DFT results

compound & symmetry & method & remark & result & observed \\
\hline
PuSe & Pm-3m & GGA-PBEsol & - & density 12.34 g cm⁻³; mean NN distance 3.045 Å; unit-cell edge length a 3.516 Å; mean distance d_avg of the 8 nearest atoms from the Se site 3.045 Å & - \\
orthorhombic Ca2AlNS2 & No. 36 & HSE & - & density 2.410 g cm⁻³; mean NN distance 2.165 Å; unit-cell edge length a 13.25 Å; lattice constant b 6.812 Å; unit-cell edge length c 5.658 Å; first-shell ⟨d⟩ at the Ca site 2.308 Å & - \\
rhombohedral vanadium manganese gallium oxide (VMn2GaO6) & No. 146 & r²SCAN & - & density 5.364 g cm⁻³; mean NN distance 1.936 Å; unit-cell edge length a 5.062 Å; unit-cell edge length c 13.67 Å; mean distance d_avg of the 6 nearest atoms from the Mn site 2.051 Å & - \\
cubic LaHg2Al intermetallic & No. 225 & GGA-PBEsol & - & density 9.981 g cm⁻³; mean NN distance 3.129 Å; unit-cell edge length a 7.226 Å; mean distance d_avg of the 8 nearest atoms from the Al site 3.129 Å & - \\
trigonal Pd9InPb2 intermetallic & No. 164 & r²SCAN & - & density 12.36 g cm⁻³; mean NN distance 2.845 Å; unit-cell edge length a 5.729 Å; unit-cell edge length c 7.028 Å; mean distance d_avg of the 12 nearest atoms from the In site 2.851 Å & - \\
tetragonal Ta2WAl intermetallic & No. 123 & r²SCAN & - & density 14.14 g cm⁻³; mean NN distance 2.797 Å; unit-cell edge length a 3.338 Å; unit-cell edge length c 6.036 Å; mean distance d_avg of the 14 nearest atoms from the Ta site 2.986 Å & - \\
tetragonal C (carbon) & No. 139 & r2SCAN+D3(BJ) & - & density 2.741 g cm⁻³; mean NN distance 1.483 Å; unit-cell edge length a 1.794 Å; unit-cell edge length c 9.045 Å; first-shell ⟨d⟩ at the C site 1.483 Å & C (phase not stated): density = 3.52 g/cm³ (single crystal, 298 K, listed as crystal) \\
CsRb3Mn2Sb4 & Amm2 & r²SCAN & - & density 4.268 g cm⁻³; mean NN distance 3.176 Å; unit-cell edge length a 6.201 Å; lattice constant b 7.543 Å; unit-cell edge length c 16.41 Å; mean distance d_avg of the 4 nearest atoms from the Mn site 2.758 Å & - \\
trigonal titanium cobalt palladium silicide (Ti2CoPd2Si4) & No. 164 & r²SCAN & - & density 5.745 g cm⁻³; mean NN distance 2.413 Å; unit-cell edge length a 4.025 Å; unit-cell edge length c 9.885 Å; mean distance d_avg of the 8 nearest atoms from the Pd site 2.499 Å & - \\
Rh2O3(II)-type gallia & - & r²SCAN & - & density 6.586 g cm⁻³; mean NN distance 1.941 Å; unit-cell edge length a 7.363 Å; lattice constant b 5.011 Å; unit-cell edge length c 5.124 Å; mean distance d_avg of the 6 nearest atoms from the Ga site 2.012 Å & Ga2O3 (α, R-3c): density = 6.46 g/cm³ \\
CaIr2Ga2 & P4/mbm & r²SCAN & - & density 11.58 g cm⁻³; mean NN distance 2.661 Å; unit-cell edge length a 7.480 Å; unit-cell edge length c 2.891 Å; mean distance d_avg of the 14 nearest atoms from the Ca site 3.048 Å & - \\
tetragonal cobalt platinum silicide (Co4PtSi5) & No. 83 & GGA-PBEsol & - & density 8.498 g cm⁻³; mean NN distance 2.377 Å; unit-cell edge length a 6.436 Å; unit-cell edge length c 2.695 Å; mean distance d_avg of the 14 nearest atoms from the Pt site 2.683 Å & - \\
trigonal niobium tin sulfide (NbSn2S6) & No. 162 & r2SCAN+rVV10 & - & density 4.276 g cm⁻³; mean NN distance 2.508 Å; unit-cell edge length a 6.346 Å; unit-cell edge length c 5.820 Å; mean distance d_avg of the 6 nearest atoms from the Nb site 2.485 Å & - \\
hexagonal Zr3Pd2PtIn3 intermetallic & No. 189 & r²SCAN & - & density 9.678 g cm⁻³; mean NN distance 2.800 Å; unit-cell edge length a 7.465 Å; unit-cell edge length c 3.648 Å; mean distance d_avg of the 13 nearest atoms from the Zr site 3.144 Å & - \\
tetragonal cesium chromium oxide (Cs3CrO8) & No. 121 & GGA-PBEsol & - & density 4.536 g cm⁻³; mean NN distance 1.849 Å; unit-cell edge length a 7.254 Å; unit-cell edge length c 8.053 Å; first-shell ⟨d⟩ at the Cs site 3.160 Å & - \\
CeRh3B & Pm-3m & GGA-PBEsol & - & density 10.47 g cm⁻³; mean NN distance 2.262 Å; unit-cell edge length a 4.178 Å; mean distance d_avg of the 12 nearest atoms from the Ce site 2.954 Å & a = 4.18 Å (polycrystal, powder X-ray diffraction) \\
hexagonal Ti4MgSiC2 & No. 187 & r²SCAN & - & density 3.933 g cm⁻³; mean NN distance 2.300 Å; unit-cell edge length a 3.072 Å; unit-cell edge length c 13.84 Å; mean distance d_avg of the 12 nearest atoms from the Mg site 3.109 Å & - \\
cubic UPd4Al intermetallic & No. 216 & GGA-PBEsol & - & density 11.43 g cm⁻³; mean NN distance 2.751 Å; unit-cell edge length a 7.376 Å; mean distance d_avg of the 6 nearest atoms from the Pd site 2.608 Å & - \\
monoclinic MnRh2Pd6 intermetallic & No. 12 & GGA-PBEsol & not the ground state & density 11.73 g cm⁻³; mean NN distance 2.676 Å; unit-cell edge length a 11.54 Å; lattice constant b 3.828 Å; unit-cell edge length c 6.073 Å; β (conventional cell) 108.4 degrees & - \\
TbFe4Au & F-43m & GGA-PBEsol & - & density 11.35 g cm⁻³; mean NN distance 2.601 Å; unit-cell edge length a 6.972 Å; mean distance d_avg of the 6 nearest atoms from the Fe site 2.465 Å & - \\
tetragonal rubidium thallium aluminum chloride (Rb2TlAlCl6) & No. 123 & r²SCAN & - & density 3.213 g cm⁻³; mean NN distance 2.735 Å; unit-cell edge length a 5.523 Å; unit-cell edge length c 10.42 Å; mean distance d_avg of the 2 nearest atoms from the Al site 2.123 Å & - \\
cubic GdAuCu4 intermetallic & No. 216 & GGA-PBEsol & - & density 11.58 g cm⁻³; mean NN distance 2.619 Å; unit-cell edge length a 7.040 Å; mean distance d_avg of the 16 nearest atoms from the Gd site 2.953 Å & a = 7.143 Å (polycrystal, 295 K, powder X-ray diffraction) \\
Mg2HfZrRh2Ga2 & Fmm2 & r²SCAN & - & density 7.940 g cm⁻³; mean NN distance 2.731 Å; unit-cell edge length a 9.237 Å; lattice constant b 9.323 Å; unit-cell edge length c 12.89 Å & - \\
orthorhombic lithium indium nickel fluoride (Li2InNiF8) & No. 65 & rev-vdW-DF2 & - & density 4.162 g cm⁻³; mean NN distance 1.939 Å; unit-cell edge length a 6.504 Å; lattice constant b 6.596 Å; unit-cell edge length c 6.312 Å; mean distance d_avg of the 6 nearest atoms from the Li site 2.046 Å & - \\